Computed values

InAl$_{3}$P$_{3}$Bi (P3m1), under 4.5 GPa pressure by DFT (r2SCAN) => volume 23.0 Å³ per atom
AuAg$_{3}$S$_{2}$ (R$\bar{3}$m) by DFT (r2SCAN) => volume 25.4 Å³ per atom; vs measured: AuAg3S2 (P4132): volume = 19.13 Å³/atom (diffraction)